Computed values

BeZn₃Se₄ (I4̄2m) | LAK (remark: doubtful: it includes the strain energy of another functional's geometry) | ΔHf -0.88 eV per atom
Zr2FePd (P4/mmm) | r2SCAN | cell volume per atom 17.6 Å3/atom
NaLiZn2I6 (Cm) | r2SCAN0 | calculated energy band gap 4.55 eV
fluorite-type nickel disilicide | r2SCAN | electron-phonon resistivity at 300 K 11.5 μΩ·cm [expt.: resistivity = 50 μΩ cm]
RbTlCuAuI₄ (C2) | HSE12s | minimum optical phonon frequency ω_min at the Γ point (imaginary modes negative) 19.56 cm-1
CuGaW₂O₆ (R3), +1.6% biaxial strain parallel to (0001), zero out-of-plane strain | PBEsol | minimum optical phonon frequency ω_min at the Γ point (imaginary modes negative) -192.9 cm-1
fluorite cadmium difluoride (Fm3̄m) | r2SCAN | VRH shear modulus G 35.18 GPa | Young's modulus (Voigt–Reuss–Hill average) 95.72 GPa | elastic constant C11 190.3 GPa | elastic constant C12 76.50 GPa | elastic constant C44 25.22 GPa | maximum zone-centre vibrational frequency of the computational cell 407.4 cm-1 [expt.: shear modulus = 32.62 GPa (fluorite, 295 K, Hill average of single-crystal constants, ultrasonic pulse), C11 = 184 GPa (cubic), C12 = 66.74 GPa (fluorite, single crystal, 300 K, ultrasonic), C44 = 22 GPa (fluorite, single crystal, 295 K)]
LaAuSi₂ (R3̄m) | PBEsol | Debye temperature (elastic) 284.6 K
TlLiCd₃O₄ (Cm), with the lattice vectors of CsLiCd₃O₄ | HSE06 (remark: without LO-TO splitting) | highest optical phonon frequency at Γ 515 cm-1
Mo₂Al (Fmmm) | EAM (force field) (remark: doubtful: it relaxed to a cell whose proportions differ from the given one's by over 8%) | VRH shear modulus G 52.83 GPa | Young's modulus (Voigt–Reuss–Hill average) 138.8 GPa | Poisson's ratio (Voigt–Reuss–Hill average) 0.313 | polycrystalline P-wave velocity 5.130 km s⁻¹ | polycrystalline shear wave velocity 2.675 km s⁻¹ | Debye temperature (elastic) 350.7 K
Ti₄MoV₃C₄ (R3m) | r2SCAN+SOC | cell volume per atom 12.2 Å3/atom
MgY₂O₄ (Cmce) | HSE06 | calculated min. direct gap 5.743 eV
monoclinic tungsten diphosphide, uniaxial strain ε = -1.5% along [100] | r2SCAN | calculated energy band gap 0.00 eV [expt.: unstrained WP2 (Cmc21): band gap = 0 eV (a metal, no gap)]
Li₂CdSiSe₂Te₂ (Fmm2) | LDA (remark: doubtful) | mean clamped-ion dielectric constant 6.952 | long-wavelength index of refraction (isotropic average) 2.637
Zr₃Co (Cmcm), +1.5% shear, axes [010] and [001] | PBEsol (remark: without LO-TO splitting) | highest optical phonon frequency at Γ 220 cm-1
RhPdZnAl (P4mm) | r2SCAN+D3(BJ)-ATM | ρλ along the c-axis 20.65 10⁻¹⁶ Ω m²
Ga₃BN₂P₂ (P4̄m2) | PBEsol | Debye temperature (elastic) 607.6 K
CaAgF₄ (I4/mcm) | HSE06 | electronic density of states near the Fermi level (within about 0.4 eV) 0.427 states/eV per atom
HfTi2ZrN4 (P3m1) | r2SCAN | mass per unit volume 8.178 g cm⁻³ | mean nearest-neighbour distance 2.193 angstrom | a 3.055 angstrom | lattice constant c 10.59 angstrom | average nearest-neighbor distance at the 6-coordinate Zr site 2.254 angstrom
K₂Cd₂OSe₂ (C2/m) | PBEsol (remark: doubtful) | mean clamped-ion dielectric constant 5.291 | long-wavelength index of refraction (isotropic average) 2.300
MgScZn (P6̄2m) | r2SCAN+SOC | electronic density of states near the Fermi level (within about 0.2 eV) 0.597 states/eV per atom
Ge₃HfO₈ (C2/m) | r2SCAN (remark: without LO-TO splitting) | highest optical phonon frequency at Γ 836 cm-1
YNiAuZn (R3m), +2.25% biaxial strain parallel to (0001), zero out-of-plane strain | SevenNet-l3i5 (machine-learned potential) (remark: without LO-TO splitting) | highest optical phonon frequency at Γ 166 cm-1
Li2TlI3 (P-4m2) | PET-MAD-S 1.6 (machine-learned potential) | elastic constant C44 6.06 GPa | Poisson's ratio (Voigt–Reuss–Hill average) 0.330 | polycrystalline P-wave velocity 2.253 km s⁻¹ | polycrystalline shear wave velocity 1.135 km s⁻¹ | Debye temperature (elastic) 116.5 K
Na₃ZnF₆ (C2/m) | PBEsol | calculated energy band gap 0.00 eV
K₂RbErI₆ (R3) | PBEsol (remark: doubtful: the gap is so narrow that the bands may be inverted) | mh* (harmonic average over directions) 1.395 mₑ
RuAu3 (Cmmm) | r2SCAN (remark: without LO-TO splitting) | highest optical phonon frequency at Γ 167 cm-1
Mg₂Zn₃O₅ (I4̄m2), under 1.5 GPa pressure | r2SCAN | a 3.219 angstrom | lattice constant c 22.63 angstrom | mass per unit volume 4.601 g cm⁻³ | mean nearest-neighbour distance 1.963 angstrom | d_min(Zn–first shell) 1.970 angstrom | maximum first-shell Zn–neighbour separation r_max 1.974 angstrom
Sr₂ThAg₂S₅ (C2/m) | PBEsol | ΔHf -1.51 eV per atom
MgAg₂SnTe₄ (I4̄), uniaxial [100] strain of +2.4%, laterally clamped | MACE-MPA-0 (machine-learned potential) (remark: without LO-TO splitting) | highest optical phonon frequency at Γ 209 cm-1
BaIrNiZn (R3m) | r2SCAN | ΔHf -0.24 eV per atom
Cr3WSi8 (C222) | PBEsol | polycrystalline shear wave velocity 4.641 km s⁻¹ | Debye temperature (elastic) 667.4 K